Simulation summary

crystal & space group & method & atomic volume [Å^3/atom] & measured \\
\hline
SnSiO3 & P2/c & DFT (PBEsol) & 13.3 & - \\
rhombohedral GeSe & R3m, No. 160 & r2SCAN meta-GGA & 23.7 & GeSe (Pnma): volume 22.57 Å³/atom (diffraction) \\